Simulation summary

Within r2SCAN, intermetallic Ru2Rh [C2/c, no. 15] (ε_[001] = +1.2%, uniaxial) is found to have a calculated band gap of 0.0 eV. Within PET-OMAD-S (machine-learned potential), WZ gallium(III) arsenide (+3.6% [11-20] uniaxial strain, lateral dimensions fixed) is found to have an energy relative to the unstrained cell of 10.10 meV/atom and a uniaxial stress, positive in tension of 3.807 GPa. gamma-Ge2SiN4 was studied in r2SCAN, where its Poisson's ratio (Hill average) equals 0.192, its Vickers hardness (empirical estimate) equals 32.20 GPa, its longitudinal speed of sound in a polycrystal equals 9.811 km/s, its transverse speed of sound in a polycrystal equals 6.056 km/s and its elastic Debye temperature equals 943.8 K. Within HSE06, Cs2BiPO4 [C2, no. 5] is found to have a calculated band gap of 2.9 eV. Zr3Ti3C2N4 [Cm] (+3% uniaxial strain along [010]) was studied in r2SCAN, where its volume equals 11 Å³ per atom. otavite (cadmium carbonate) (+1.5% isotropic strain within the (0001) plane) was studied in PBEsol, where its electron effective mass equals 0.55 electron masses. Within PET-OMat-S (machine-learned potential), intermetallic Fe5Co2Pt2Mn [P4/mmm, no. 123] is found to have an elastic constant C11 of 235.9 GPa, an elastic constant C12 of 116.2 GPa, an elastic constant C13 of 177.3 GPa, an elastic constant C33 of 125.8 GPa and an elastic constant C44 of 104.7 GPa. CoPt3Ge2Si2 [Pm, no. 6] was studied in MACE-MPA-0 (machine-learned potential), where its volume equals 15 Å³ per atom. Within LDA, Ga3Sc2AlPN5 [P3] (+1.5% biaxial strain in the (11-20) plane) is found to have a hole mass (harmonic mean over directions) of 0.657 m_e. Within PBE, intermetallic Er12Mn5Pb [Immm, no. 71] is found to have a lattice constant a of 9.385 Å, a lattice constant b of 9.539 Å and a lattice constant c of 9.847 Å. Within PET-OMAD-S (machine-learned potential), purple plague (AuAl2) [Fm-3m] (+1% uniaxial strain along [111]) is found to have a volume of 18 Å³ per atom. Experiment gives unstrained AuAl2 (Fm-3m) a volume of 18.00 Å³/atom (diffraction). Within PBEsol, sodium gold rhenium oxide (NaAuRe2O8) [I-4, no. 82] (at p = 6 GPa) is found to have a calculated smallest direct gap of 1.067 eV.